Calculated properties

compound; space group; case; measured; functional; remark; result
MgZn2O3; I4/mmm; -0.8% biaxial strain in the (001) plane; MgZn2O3 (alloy, P63mc): band gap 3.99 eV (film, optical transmission); DFT (PBEsol); -; calculated bandgap energy 1.47 eV
tetragonal K₂MgTe₄Ti; I4̄2m; -; -; DFT (PBEsol); doubtful; "ε∞ (isotropic average) 7.374; long-wavelength refractive index n∞ averaged over polarisation directions 2.716"
rhombohedral Cd₃S₃SeZn; R3m; -; -; DFT (PBEsol); doubtful; "ε∞ (isotropic average) 6.736; directionally averaged lattice thermal conductivity κL at 300 K 8.497 W/m·K; phonon thermal conductivity κph in the plane normal to c at 300 K 8.293 W/m·K; c-axis component of the lattice thermal conductivity tensor at 300 K 8.904 W/m·K; average κL at 300 K (isotopically pure) 8.694 W/m·K; long-wavelength refractive index n∞ averaged over polarisation directions 2.595"
hexagonal BMo₂P; P6₃/mmc; -; -; HSE06 hybrid DFT; -; "mean density of states in a window of roughly ±0.2 eV centred on EF 0.435 states/eV per atom; Voigt–Reuss–Hill shear modulus 143.5 GPa; polycrystalline Young's modulus (Hill) 364.6 GPa; elastic stiffness c11 395.0 GPa; elastic stiffness c12 146.7 GPa; elastic stiffness c13 224.8 GPa"
tetragonal AgCuGeS₄Zn; I4̄; [110]–[001] shear strain: +2.25%; -; r²SCAN+D3(BJ); -; calculated bandgap energy 0.78 eV
2H-CSi; P6₃mc; ε_[11̄00] = -1.2%, uniaxial; -; DFT-LDA; -; "total energy per atom referenced to zero strain 2.341 meV per atom; uniaxial tensile stress (negative in compression) -5.949 GPa"
Cd2Zn2SSe3; R3m; -; -; LDA+U; -; average electron effective mass 0.08 m₀
monoclinic Mg₂OS₃Sn; Cm; [001]–[010] shear strain: +5.4%; -; DFT (PBEsol); -; calculated minimum direct band gap 0.315 eV
tetragonal AgLa₂Ni; P4/mmm; -; -; HSE12s; -; "mean density of states in a window of roughly ±0.2 eV centred on EF 0.916 states/eV per atom; Fermi-surface average of vF 4.600 10⁵ m/s"
tetragonal CaCdK₂Sb₂; P4̄m2; -; -; r2SCAN meta-GGA; -; mean atomic volume 34.8 Å³/atom
monoclinic BCHfZr₂; C2/c; -; -; DFT-LDA; doubtful: it includes the strain energy of another functional's geometry; E_f -0.56 eV per atom
trigonal C₂SiTi; P3m1; -; -; HSE06 hybrid DFT; -; E_f -0.20 eV per atom
orthorhombic HgSeSn; Cmme; +1% equibiaxial strain in (001); -; rVV10; -; mean atomic volume 29.0 Å³/atom
K2InH5; P4/mmm; -; -; DFT (PBEsol); -; E_f -0.07 eV per atom
orthorhombic Cu₅IrTi₂; C222; -; -; r2SCAN meta-GGA; -; "electron-phonon coupling parameter 0.154; electronic mean free path ℓ at 300 K 8.881 nm"
rhombohedral AsGeNa; R3m; -; -; r2SCAN meta-GGA; -; direction-averaged hole mass mh (harmonic mean) 0.361 m₀
orthorhombic CoFeGe₄Mn₂Y₂; C222; -; -; PET-OMat-S (machine-learned potential); -; bulk modulus K 107 GPa
orthorhombic AlAuO₂; Pna2₁; -; -; optPBE-vdW; -; average electron effective mass 0.94 m₀
Ga7NAs6; R3m; on the lattice of In7NAs6; -; r2SCAN meta-GGA; -; mean density of states in a window of roughly ±0.4 eV centred on EF 0.098 states/eV per atom
Co4Ti3Fe; Im-3m; -; -; vdW-DF-cx; -; net magnetic moment μ 0.55 μ_B/atom
monoclinic CdGa₄O₈Zn; C2/m; -; -; r²SCAN+D4; -; average electron effective mass 0.24 m₀
rhombohedral CdSe; R3m; ε_[11̄00] = -1%, uniaxial; -; HSE06 hybrid DFT; -; lowest zone-center optical phonon frequency (negative if imaginary) 25.52 cm^-1
cubic FGeNSnSr₆; F4̄3m; in the Sr₆SnPbNF lattice; -; HSE06 hybrid DFT; -; calculated minimum direct band gap 0.420 eV
orthorhombic CsH₄Po₄Rb₃; Imm2; -; -; r2SCAN meta-GGA; -; E_f -0.60 eV per atom